Task: estimate the PW91 result for AlCuCo (F-43m) (+1.5% biaxial strain parallel to (111), zero out-of-plane strain).
Answer: net moment 0.3 μB/atom

Task: estimate the DFT-PBE result for WSn2 (P6422) (on the lattice of CrSn2).
Answer: mean distance to the nearest neighbour 3.023 Å and mean distance from the W site to its 10 nearest neighbours 3.070 Å

Q: What does EAM (force field) give for Cu5Ni (C2/m) (+2% biaxial strain parallel to (001), zero out-of-plane strain)?
A: The energy relative to the unstrained cell is 9.737 meV/atom and the mean in-plane stress, positive in tension is 6.460 GPa.

Task: estimate the DFT-PBEsol result for GaInPAs (Cm) (constrained to the InGaPSb lattice).
Answer: mean distance to the nearest neighbour 2.522 Å and mean distance from the As site to its 4 nearest neighbours 2.629 Å

Task: estimate the rev-vdW-DF2 result for GeF2 (Pnma) (uniaxial strain ε = +1.5% along [010]) (remark: doubtful).
Answer: hole mass (harmonic mean over directions) 6.329 m_e

Task: estimate the DFT-PBE result for TiTa4NbC6 (Cm) (-1.5% uniaxial strain along [010]).
Answer: volume 11 Å³/atom

Q: What does PBE+D3(BJ) give for W4Se7S (Cm)?
A: The volume is 20 Å³/atom.

Task: estimate the DFT-r2SCAN result for an isolated sheet of WS2 (+1% in-plane biaxial strain).
Answer: electron affinity 4.2 eV

Measurements on WP2 (C2/m) find a volume of 14.60 Å³/atom (diffraction).
Task: estimate the PET-OMat-S (machine-learned potential) result for monoclinic WP2.
Answer: volume 15 Å³/atom

Task: estimate the DFT (LDA) result for CdCuO2 (P3m1).
Answer: energy of formation -0.8 eV/atom

Experimentally, CrSi2 (P6222) has a highest zone-centre phonon of 456 cm⁻¹ (the highest Raman-active mode, at 295 K, by Raman spectroscopy, on a single crystal).
Q: What does DFT-r2SCAN give for hexagonal CrSi2 (1.5 GPa) (remark: without LO-TO splitting)?
A: The top optical phonon is 496 cm-1.

Task: estimate the DFT (LDA) result for CoPtPdMn (Pmmm).
Answer: net moment 0.0 μB/atom

Q: What does PET-MAD-S 1.6 (machine-learned potential) give for Li2AgPd (Fm-3m) (remark: without LO-TO splitting)?
A: The top optical phonon is 412 cm-1.

Q: What does DFT-r2SCAN give for Ni3Pd2Fe (P4mm)?
A: The net moment is 1.0 μB/atom.

Task: estimate the DFT-PBEsol result for zinc-blende InAs (F-43m) (+1.5% uniaxial strain along [111]).
Answer: energy relative to the unstrained cell 1.668 meV/atom and uniaxial stress, positive in tension 1.280 GPa

Experiment gives Li3P (hexagonal Na3As-type, P63/mmc) a bulk modulus of 30 GPa (powder, 300 K, XRD pressure-volume data).
Q: What does PET-OMAD-S+D3(BJ) (machine-learned potential) give for Li3P (P6/mmm)?
A: The bulk modulus is 32 GPa.

Q: What does DFT-PBEsol give for CrTiTe2 (P-3m1)?
A: The density of states within about 0.2 eV of the Fermi level is 0.649 states/eV per atom, the mean Fermi velocity is 2.541 10⁵ m/s, the spin polarisation near the Fermi level is -0.06 % and the largest spin moment on one atom is 3.598 μB.

Q: What does DFT-PBE give for Ni3MnTb3 (P2_1/m)?
A: The energy of formation is -0.3 eV/atom.

Task: estimate the HSE06@PBE result for an isolated sheet of MoWSe4 (remark: doubtful: the step to a band edge, which was taken from another method's bands, may not hold here).
Answer: calculated smallest direct gap 2.094 eV

Q: What does GFN1-xTB (tight binding) give for B3P2As (Imm2)?
A: The mean electron mass is 0.42 m_e.

Experimentally, SiC (phase not stated) has a density of 3.22 g/cm³ (whisker).
Q: What does DFT-PBEsol give for rock-salt SiC?
A: The density is 4.029 g/cm³, the mean distance to the nearest neighbour is 2.022 Å, the lattice constant a is 4.043 Å and the shortest distance from Si to another atom is 2.022 Å.

Q: What does DFT-PBEsol give for Zn4SeS3 (P-43m) (15 GPa)?
A: The lowest optical phonon at the zone centre (negative if imaginary) is 43.44 cm⁻¹, the mean electronic relative permittivity is 6.367, the long-wavelength refractive index (mean over directions) is 2.523 and the birefringence (extraordinary less ordinary index) is 0.000.

Task: estimate the DFT-r2SCAN result for Co2As (P4/nmm) (constrained to the Cu2As lattice).
Answer: density of states within about 0.2 eV of the Fermi level 0.660 states/eV per atom, spin polarisation near the Fermi level -45.38 % and largest spin moment on one atom 1.974 μB

Task: estimate the HSE06@PBE result for Zr2CaBaO6 (P4/mmm) (2.5 GPa).
Answer: calculated band gap 5.1 eV